First-principles data

Q: What does DFT-PBEsol give for HfSi₃C₂Ge₂ (space group P3m1)?
A: The DOS near EF (about ±0.2 eV) is 0.276 states/eV per atom.

Q: What does MACE-MPA-0 (machine-learned potential) give for Bi4PO4Cl (space group C2/m)?
A: The average volume per atom is 20.2 Å³ per atom.

In experiments on ZnTe (F-43m), the band gap is 2.3 eV (300 K).
Task: estimate the DFT-PBE result for zinc telluride (space group P6₃/mmc).
Answer: calculated energy band gap 0.00 eV

Q: What does PET-OMat-S+D3(BJ) (machine-learned potential) give for iodine trifluoride (space group Cmc2₁) (applied [001]–[010] shear of +3%)?
A: The strain energy is 0.446 meV atom⁻¹ and the shear stress is 0.253 GPa.

Task: estimate the HSE06@PBE result for HCdOCl (space group P63mc).
Answer: calculated energy band gap 3.84 eV

Task: estimate the DFT-PBEsol result for Hf₃Ru₃As₂P (space group P6̄) ((112̄0)-plane biaxial strain: +3%, cell clamped out of plane).
Answer: average distance from each atom to its closest neighbor 2.566 Å, shortest Hf–neighbor distance in the first coordination shell 2.734 Å and d_max from Hf to its first coordination shell 3.571 Å

As measured, AlAs (F-43m) has a volume of 22.67 Å³/atom (diffraction).
Q: What does GFN1-xTB (tight binding) give for aluminum arsenide?
A: The average volume per atom is 21.7 Å³ per atom.

Task: estimate the DFT-PBE result for Li5CdAg6Sn4 (space group Fmm2) (-2% uniaxial strain along [001]).
Answer: a-axis length 9.543 Å, cell length b 12.25 Å, c-axis lattice parameter 10.28 Å, theoretical density 7.016 g/cc, average distance from each atom to its closest neighbor 2.907 Å and shortest Ag–neighbor distance in the first coordination shell 2.888 Å